At the PET-OMat-S (machine-learned potential) level, BaBiO3 (Pm-3m) shows a volume of 17.4 Å³/atom. Experiment gives BaBiO3 (C2/m) a volume of 16.35 Å³/atom (diffraction).
According to PBE, AgLiNb$_2$O$_6$ (R3) has a volume of 12.0 Å³/atom.
According to PET-OMat-S (machine-learned potential), MgY2NiAg (Cmmm) (+3% biaxial strain in the (100) plane) has a volume of 23.2 Å³/atom.
According to MACE-MPA-0 (machine-learned potential), CsCaHfNbO$_6$ (F-43m) has a volume of 14.2 Å³/atom.
According to PBEsol, MoNb7N8 (P2/m) has a volume of 10.4 Å³/atom.
According to PBEsol, Au$_2$Ag$_7$Sn$_3$ (Amm2) has a volume of 18.8 Å³/atom.
At the PBE level, ZnGeN$_2$ (P2$_1$/c) shows a volume of 12.4 Å³/atom. As measured, ZnGeN2 (Pna21) has a volume of 11.40 Å³/atom (diffraction).
According to PBE, LaPtAl$_3$ (I4mm) has a volume of 20.6 Å³/atom.
According to r²SCAN+rVV10, Pb2SiGeN4 (P3m1) has a volume of 15.8 Å³/atom.
At the PET-OMAD-S (machine-learned potential) level, Ge3Si (P-6m2) (-2% uniaxial strain along [0001]) shows a volume of 21.7 Å³/atom.
According to r²SCAN+rVV10, GeSb$_2$S$_4$ (R-3m) (+1% biaxial strain in the (0001) plane) has a volume of 22.9 Å³/atom.
According to optB88-vdW, ordered Cd$_{0.5}$Hg$_{0.5}$BeS$_2$ (P3m1) has a volume of 19.9 Å³/atom.